Simulation summary

Formula & Space group & System & Theory & Remark & Result & experiment \\
\hline
RbCuAg2Se2 & C2/m & - & GGA-PBEsol & - & bulk modulus B 15 GPa & - \\
Ni3CuSn3 & Cm & - & MACE-MPA-0 (machine-learned potential) & - & Hill-averaged shear modulus G$_H$ 33.55 GPa; polycrystalline Young's modulus (Hill) 90.06 GPa; Hill-averaged Poisson ratio 0.342; longitudinal acoustic velocity (polycrystalline average) 4.082 km/s; transverse sound velocity v$_t$ of the polycrystalline aggregate 2.000 km/s; Debye temperature derived from elastic moduli 260.9 K & - \\
CsKH2Cl4 & I422 & - & SCAN & doubtful & harmonic mean of the directional hole effective masses 1.391 m_0 & - \\
SrPbHf$_2$O$_6$ & No. 123 & - & MS2 & - & CBM effective mass 0.79 m_0 & - \\
Ca3PbH2 & Cmcm & - & HISS & - & calculated E$_g$ (direct) 0.675 eV; Hill-averaged shear modulus G$_H$ 27.43 GPa; polycrystalline Young's modulus (Hill) 65.74 GPa; Hill-averaged Poisson ratio 0.198; longitudinal acoustic velocity (polycrystalline average) 4.235 km/s; transverse sound velocity v$_t$ of the polycrystalline aggregate 2.598 km/s & - \\
Zn$_3$Al$_4$Ga & No. 166 & sheared by +2.4% between the [1$\bar{1}$00] and [11$\bar{2}$0] axes & HSE06 & - & electronic density of states near the Fermi level (within about 0.2 eV) 0.269 states/eV per atom & - \\
tantalum(II) oxide & No. 119 & - & r²SCAN & - & crystal density 12.96 g cm⁻³; average nearest-neighbor distance 2.133 Å; ⟨d⟩ from the Ta site to its 4 NNs 2.133 Å & - \\
YAg & No. 63 & - & HSE06 & - & calculated band gap 0.00 eV & YAg (B2 (CsCl type), Pm-3m): band gap = 0 eV (a metal, no gap) \\
BaNiPdP4 & I-4m2 & - & SevenNet-l3i5 (machine-learned potential) & - & elastic stiffness c44 34.21 GPa; Hill-averaged Poisson ratio 0.359; longitudinal acoustic velocity (polycrystalline average) 5.112 km/s; transverse sound velocity v$_t$ of the polycrystalline aggregate 2.395 km/s; Debye temperature derived from elastic moduli 302.1 K & - \\
KCdCl$_2$Br & No. 123 & - & HSE06 & - & formation energy -1.46 eV atom⁻¹ & - \\
ordered Hg$_{0.6}$Zn$_{0.4}$S & No. 160 & - & optPBE-vdW & - & formation energy -0.43 eV atom⁻¹ & - \\
HgSnZn$_2$Te$_4$ & No. 12 & - & GGA-PBEsol & - & electronic density of states near the Fermi level (within about 0.2 eV) 0.241 states/eV per atom & - \\
NaLiZnTe$_2$ & No. 156 & - & r²SCAN & - & CBM effective mass 0.15 m_0 & - \\
Cr2MoVN4 & P-6m2 & P-6m2 order with 18% unlike pairs & WC & - & electronic density of states near the Fermi level (within about 0.4 eV) 0.531 states/eV per atom & - \\
NbSn$_2$ & No. 139 & - & GGA-PBEsol & - & average volume per atom 20.3 A^3/atom & NbSn2 (Fddd): volume = 22.19 Å³/atom (diffraction) \\
Nb$_5$Mo & No. 123 & - & r²SCAN & - & average volume per atom 17.5 A^3/atom & - \\
Mg4Zn3O7 & R-3m & -3% biaxial strain in the (0001) plane & GGA-PBEsol & - & CBM effective mass 0.34 m_0 & - \\
NbSn2PtTe7Se & Pm & -0.75% uniaxial strain along [001] & r²SCAN & - & electronic density of states near the Fermi level (within about 0.4 eV) 0.495 states/eV per atom & - \\
beta-uranous-uranic oxide & - & - & GGA-PBEsol & - & total magnetic moment per atom 0.18 Bohr magnetons per atom & - \\
titanium tritelluride & No. 11 & - & rev-vdW-DF2 & - & electronic density of states near the Fermi level (within about 0.2 eV) 0.399 states/eV per atom & - \\
Co$_3$CuIn$_4$ & No. 156 & - & AM05+SOC & - & electronic density of states near the Fermi level (within about 0.2 eV) 1.162 states/eV per atom; largest local magnetic moment (spin contribution) 1.730 μ_B; highest atom-resolved orbital moment m$_L$ in absolute value 0.130 μ_B & - \\
Co$_4$Pd$_3$Ni & No. 71 & - & r2SCAN-L & - & total magnetic moment per atom 1.13 Bohr magnetons per atom & - \\
WCo$_8$ & No. 139 & - & PBEsol+SOC & - & electronic density of states near the Fermi level (within about 0.2 eV) 1.257 states/eV per atom; largest local magnetic moment (spin contribution) 1.328 μ_B; highest atom-resolved orbital moment m$_L$ in absolute value 0.066 μ_B & - \\
Hf$_2$InN & No. 166 & uniaxial [11$\bar{2}$0] strain of -1% & r²SCAN & doubtful & mean Fermi speed 4.925 10⁵ m/s & - \\
CuSnO$_2$ & No. 12 & under biaxial strain of -4.5% in the (010) plane & r2SCAN+D3(BJ) & - & average volume per atom 15.2 A^3/atom & - \\
Cs$_2$Te$_3$ & No. 36 & uniaxial [100] strain of -1% & r²SCAN & - & harmonic mean of the directional hole effective masses 1.217 m_0; energy relative to the unstrained structure 0.277 meV/atom; uniaxial stress σ (positive in tension) -0.169 GPa & - \\
CsCuAs & No. 12 & under biaxial strain of -1.5% in the (100) plane & HSE12s & - & average volume per atom 31.5 A^3/atom & - \\
Li$_4$Pd$_2$GaAl & No. 187 & - & GGA-PBEsol & - & electronic density of states near the Fermi level (within about 0.2 eV) 0.410 states/eV per atom & - \\
Ir$_3$Co & No. 139 & uniaxial [001] strain of +2% & PBEsol+SOC & - & electronic density of states near the Fermi level (within about 0.2 eV) 1.219 states/eV per atom; largest local magnetic moment (spin contribution) 0.872 μ_B; highest atom-resolved orbital moment m$_L$ in absolute value 0.011 μ_B & - \\
TaIn2 & P6222 & - & r²SCAN & - & electronic density of states near the Fermi level (within about 0.2 eV) 0.649 states/eV per atom & - \\
KAlSe$_2$ & No. 140 & - & revTPSS & - & average volume per atom 26.1 A^3/atom & - \\
HfTiVTa2C5 & Pm & +0.8% biaxial strain in the (001) plane & r²SCAN & - & a-axis lattice constant 5.469 Å; cell parameter along the b axis 3.156 Å; c lattice constant 12.77 Å; crystal density 10.65 g cm⁻³; average nearest-neighbor distance 2.174 Å; distance from vanadium to the closest atom in its first coordination shell 2.036 Å & - \\